Formula & Symmetry & Case & Theory & Remark & Mean atomic volume [Å^3/atom] & measured \\
\hline
ordered Sn0.5Ge0.5O2 & #65 & - & PBEsol & - & 11 & - \\
hexagonal close-packed iridium & - & 10 GPa & LDA & - & 14 & Ir (Fm-3m) at ambient pressure: volume 14.15 Å³/atom (diffraction) \\
Ti3PtSi4 & #6 & - & PBEsol & - & 15 & - \\
ordered Ga0.5Al0.5N & #123 & -1.6% biaxial strain parallel to (001) & SevenNet-0 (machine-learned potential) & - & 9 & - \\
BaSrHf2O6 & #123 & -2% biaxial strain parallel to (001) & PBE & - & 14 & - \\
Mg3SiO5 & R3m & - & rigid-ion Morse (force field) & - & 12 & - \\
SnGeSeTe & #38 & -2.25% biaxial strain parallel to (001) & SevenNet-l3i5 (machine-learned potential) & - & 27 & - \\
manganese ditelluride & #205 & - & LDA & doubtful & 20 & volume 27.89 Å³/atom (diffraction) \\
YSc2InN4 & #166 & +1% biaxial strain parallel to (10-10) & PET-OMAD-S+D3(BJ) (machine-learned potential) & - & 12 & - \\
ordered Hg0.5Cd0.5Se & #156 & - & MACE-MPA-0 (machine-learned potential) & - & 31 & - \\
InGa2AlO6 & R3 & -0.5% biaxial strain in the (0001) plane & WC & - & 10 & - \\
CuMnV2S7 & #5 & - & PET-OMat-S (machine-learned potential) & - & 20 & - \\
tin dioxide & #61 & - & rigid-ion Morse (force field) & - & 12 & SnO2 (P42/mnm): volume 11.97 Å³/atom (diffraction) \\
HfSnSi2O8 & #119 & - & WC & - & 11 & - \\
LiLaZn4Ge4 & #99 & - & MACE-MPA-0 (machine-learned potential) & - & 20 & - \\
face-centered cubic palladium & - & - & GFN1-xTB (tight binding) & - & 16 & volume 14.71 Å³/atom (diffraction) \\
Ti4HfCN4 & #160 & - & PBEsol & - & 10 & - \\
magnetite (Fe3O4) & Fd-3m & - & PBE & not the ground state & 11 & volume 10.49 Å³/atom (diffraction) \\
Sr2Ag5Zn5 & #183 & +1% biaxial strain parallel to (0001) & PET-OMat-S (machine-learned potential) & - & 21 & - \\
alpha-cesium tin bromide & - & - & r²SCAN & - & 40 & - \\
Ag2Au2SSe & #38 & - & SevenNet-0 (machine-learned potential) & - & 23 & - \\
Ti2TaNbCo8 & #160 & 7.5 GPa & PET-OMat-S (machine-learned potential) & - & 12 & - \\
ZrSiC2 & P63mc & - & PET-OMAD-S (machine-learned potential) & - & 13 & - \\
sodium & #229 & - & PBE+D4 & - & 37 & volume 37.98 Å³/atom (78 K, diffraction) \\
GeSi2 & #12 & -1.5% biaxial strain parallel to (001) & GFN1-xTB (tight binding) & - & 22 & - \\
Hf2Au & #139 & - & PET-OMat-S (machine-learned potential) & - & 21 & volume 20.19 Å³/atom (diffraction) \\
Sn2GeSiO8 & #44 & - & rigid-ion Morse (force field) & - & 10 & - \\
K4CdP2 & #166 & - & SevenNet-l3i5 (machine-learned potential) & - & 37 & - \\
hexagonal antiperovskite NaBa3N & - & - & optB88-vdW & - & 40 & - \\
copper zinc silicon selenide & #164 & - & PBE+D3(BJ) & - & 21 & - \\
Cd5HgS6 & #156 & - & PBEsol & - & 25 & - \\
Pb3C2Ge & #44 & - & PBEsol & - & 22 & - \\